{"compound": "LiIr2Zn", "space_group": "#187", "method": "r2SCAN", "theoretical E_gap [eV]": 0.00}
{"compound": "Cs2SrI4", "space_group": "#139", "method": "r2SCAN+rVV10", "theoretical E_gap [eV]": 4.25}
{"compound": "MnPtO3", "space_group": "R3c", "method": "HSE06", "theoretical E_gap [eV]": 1.45}
{"compound": "NiCr2S4", "space_group": "#12", "method": "HSE06", "theoretical E_gap [eV]": 1.13}
{"compound": "RuO2", "space_group": "P42/mnm", "method": "r2SCAN", "theoretical E_gap [eV]": 0.00, "experiment": "band gap = 0 eV (rutile, metallic, no gap)"}
{"compound": "Ge2PoO6", "space_group": "P-31m", "method": "an optimally tuned hybrid with spin-orbit coupling", "theoretical E_gap [eV]": 2.97}
{"compound": "Ga2GeS", "space_group": "#122", "method": "HSE06", "theoretical E_gap [eV]": 1.57}
{"compound": "YPt2Si2", "space_group": "#129", "method": "r2SCAN", "theoretical E_gap [eV]": 0.00, "experiment": "band gap = 0 eV (a metal, no gap)"}
{"compound": "KBa2Nb3O10", "space_group": "#63", "method": "HSE06", "theoretical E_gap [eV]": 2.78}
{"compound": "RbGeIO6", "space_group": "#149", "method": "HSE06", "theoretical E_gap [eV]": 4.61}
{"compound": "SnF3", "space_group": "#225", "method": "HSE06", "theoretical E_gap [eV]": 4.06}
{"compound": "RbTaOCl4", "space_group": "#13", "method": "HSE06", "theoretical E_gap [eV]": 4.21}
{"compound": "KMn2SbSe", "space_group": "#12", "method": "r2SCAN+rVV10", "theoretical E_gap [eV]": 0.78}
{"compound": "Pd3CuIn2", "space_group": "#164", "method": "PBEsol", "theoretical E_gap [eV]": 0.00}
{"compound": "Cu4HfS3", "space_group": "#215", "method": "HSE06", "theoretical E_gap [eV]": 0.90}
{"compound": "Li2W4O13", "space_group": "#5", "method": "HSE06", "theoretical E_gap [eV]": 3.03}
{"compound": "Ho2CrO6", "space_group": "#11", "method": "HSE06", "remark": "4f levels left out", "theoretical E_gap [eV]": 3.16}
{"compound": "ilmenite cadmium metastannate", "method": "DD-RSH-CAM with spin-orbit coupling", "theoretical E_gap [eV]": 3.96, "experiment": "band gap = 3.07 eV (ilmenite)"}
{"compound": "MgGe3Te4", "space_group": "#160", "method": "HSE06", "theoretical E_gap [eV]": 0.73}
{"compound": "bismuth orthoniobate (BiNbO4)", "space_group": "#15", "method": "HSE06", "theoretical E_gap [eV]": 3.71, "experiment": "BiNbO4 (phase not stated): band gap = 2.6 eV"}
{"compound": "bismuth thioiodide (BiSI)", "space_group": "#59", "method": "HSE06", "theoretical E_gap [eV]": 1.89, "experiment": "BiSI (Pnma): optical gap = 1.64 eV (optical absorption)"}
{"compound": "K2In3", "space_group": "#139", "method": "r2SCAN+rVV10", "theoretical E_gap [eV]": 0.40}
{"compound": "mercury monochloride (HgCl)", "space_group": "#139", "method": "HSE06+D3", "theoretical E_gap [eV]": 3.48, "experiment": "band gap = 3.5 eV"}
{"compound": "RbNa2CuO2", "space_group": "#139", "method": "DD-r2SCANH with spin-orbit coupling", "theoretical E_gap [eV]": 4.88}
{"compound": "cubic cadmium peroxide", "method": "HSE06", "theoretical E_gap [eV]": 3.06}
{"compound": "RbF3", "space_group": "#140", "method": "HSE06", "theoretical E_gap [eV]": 4.44}
{"compound": "PaRuSn", "space_group": "Pnma", "method": "PBEsol", "theoretical E_gap [eV]": 0.00}
{"compound": "AcAsTe", "space_group": "#11", "method": "r2SCAN+D4", "theoretical E_gap [eV]": 0.34}
{"compound": "SbBO3", "space_group": "#9", "method": "HSE06", "theoretical E_gap [eV]": 5.28}
{"compound": "LiZn2O(BO3)", "space_group": "Pc", "method": "GW (G0W0 from r2SCAN)", "theoretical E_gap [eV]": 5.17}
{"compound": "BaCu2As2", "space_group": "#139", "method": "r2SCAN", "theoretical E_gap [eV]": 0.00}
{"compound": "RbK2Au3As2", "space_group": "#166", "method": "HSE06", "theoretical E_gap [eV]": 1.44}